Calculations on YCu [Pm-3m] with r2SCAN yield an rms electron speed at EF of 0.65 ×10⁶ m/s, an Allen–Dynes logarithmically averaged phonon energy of 10 meV, a ħω̄_2 of 12 meV, an electron-phonon coupling constant λ times mean square phonon energy of 67 meV², a phonon energy at which the cumulative electron-phonon coupling λ(ω) reaches half its total of 9.4 meV and a ħω_max of 21 meV.

Calculations on AlMgYS4 [Imma, orthorhombic] (at 300 K) with r2SCAN yield a κph of 6.6 W/m-K, a lattice thermal conductivity without isotope scattering of 6.6 W/m-K, a polycrystalline lattice thermal conductivity (100 nm grain size) of 3.5 W/m-K, a thermal diffusivity of the lattice of 3.8 mm²/s, a CV/V of 1.72 MJ/(m³ K) and a heat-capacity-weighted anharmonic linewidth-to-frequency ratio in percent of 1.8.

Calculations on La3AsO6 [Cmc21, orthorhombic] with r2SCAN yield a Kurtz–Perry effective second-harmonic generation coefficient dKP of 2.96 pm/V, a maximum SHG coefficient d for parallel pump and harmonic polarizations of 7.28 pm/V and a Miller's delta of 0.107 pm/V.

As measured, CuAgPO4 (P21/c) has a volume of 11.65 Å³/atom (293 K, diffraction). Calculations on α-CuAgPO4 with r2SCAN yield a volume of 11.7 A^3/atom.